First-principles data

1. BeCd$_{2}$ZnTe$_{4}$ (R3m), (0001) in-plane biaxial strain of +1%: PBEsol (remark: without LO-TO splitting) highest Γ-point phonon frequency 461 cm^-1
2. LiCNS (R3m): PBEsol (remark: without LO-TO splitting) highest Γ-point phonon frequency 2167 cm^-1
3. Sr$_{5}$MgS$_{6}$ (C2/m), -1.2% uniaxial strain parallel to [010]: r2SCAN (remark: without LO-TO splitting) highest Γ-point phonon frequency 268 cm^-1
4. Mn2B (I4/mcm): MACE-MPA-0 (machine-learned potential) (remark: without LO-TO splitting) highest Γ-point phonon frequency 434 cm^-1
5. Zr3Cu2 (I4/mmm): EAM (force field) (remark: without LO-TO splitting) highest Γ-point phonon frequency 238 cm^-1
6. Pb3SnS4 (R-3m), at 6 GPa: PET-MAD-S 1.6 (machine-learned potential) (remark: without LO-TO splitting) highest Γ-point phonon frequency 271 cm^-1
7. SrLaAg$_{2}$Ga$_{2}$ (P$\bar{3}$m1), +2.4% uniaxial strain parallel to [11$\bar{2}$0]: HSE12 (remark: without LO-TO splitting) highest Γ-point phonon frequency 156 cm^-1
8. rock-salt NbC (Fm$\bar{3}$m), +1.5% uniaxial strain parallel to [111]: HSE06 (remark: without LO-TO splitting) highest Γ-point phonon frequency 536 cm^-1 [measured: unstrained NbC (Fm-3m): zone-centre TO phonon 17 THz (zone-centre optical mode, TO and LO not distinguished)]
9. RuIn$_{2}$ (Fddd), under 3 GPa: HSE06 (remark: without LO-TO splitting) highest Γ-point phonon frequency 236 cm^-1
10. 4H-Ge: PBEsol (remark: without LO-TO splitting) highest Γ-point phonon frequency 283 cm^-1 [measured: Ge (diamond cubic, Fd-3m): highest zone-centre phonon 300.5 cm⁻¹ (300 K, micro-Raman spectroscopy)]
11. NbAu$_{2}$ (I4/mmm): PBEsol (remark: without LO-TO splitting) highest Γ-point phonon frequency 198 cm^-1
12. laitakarite (Bi$_{4}$Se$_{2}$S), under 3 GPa: r2SCAN+D3(BJ) (remark: without LO-TO splitting) highest Γ-point phonon frequency 225 cm^-1
13. In$_{3}$GaSe$_{3}$S (R3m), under 2 GPa: r2SCAN+D3(BJ) (remark: without LO-TO splitting) highest Γ-point phonon frequency 288 cm^-1
14. YAlN$_{2}$ (P3m1): PET-OMat-S (machine-learned potential) (remark: without LO-TO splitting) highest Γ-point phonon frequency 690 cm^-1
15. Sc$_{2}$In$_{2}$GaN$_{5}$ (R$\bar{3}$m): r2SCAN (remark: without LO-TO splitting) highest Γ-point phonon frequency 646 cm^-1
16. K2HfH6 (P-62m), +1% biaxial strain in the (0001) plane: PBEsol (remark: without LO-TO splitting) highest Γ-point phonon frequency 1390 cm^-1
17. Cd$_{4}$Be$_{2}$STe$_{5}$ (P3m1): PBEsol (remark: without LO-TO splitting) highest Γ-point phonon frequency 504 cm^-1
18. ordered W$_{0.5}$Mo$_{0.5}$Se$_{2}$ (Cm), under 2 GPa: rVV10 (remark: without LO-TO splitting) highest Γ-point phonon frequency 321 cm^-1
19. ZrIr$_{2}$Zn (P4/mmm), (110) in-plane biaxial strain of -0.75%: PET-OMat-S (machine-learned potential) (remark: without LO-TO splitting) highest Γ-point phonon frequency 216 cm^-1
20. Ti$_{2}$ZnN (P6$_{3}$/mmc): r2SCAN (remark: without LO-TO splitting) highest Γ-point phonon frequency 614 cm^-1
21. Al5P2As2Sb (Imm2), at 2 GPa: PBEsol (remark: without LO-TO splitting) highest Γ-point phonon frequency 435 cm^-1
22. Na$_{2}$SrGeI$_{6}$ (R3), in the Na$_{2}$SrSnI$_{6}$ lattice: r2SCAN (remark: without LO-TO splitting) highest Γ-point phonon frequency 143 cm^-1
23. AlIn3N4 (Pm-3m): PBEsol (remark: without LO-TO splitting) highest Γ-point phonon frequency 540 cm^-1
24. ordered PbS$_{0.5}$Se$_{0.5}$ (I4$_{1}$/amd), under 2 GPa: PET-MAD-S 1.6 (machine-learned potential) (remark: without LO-TO splitting) highest Γ-point phonon frequency 184 cm^-1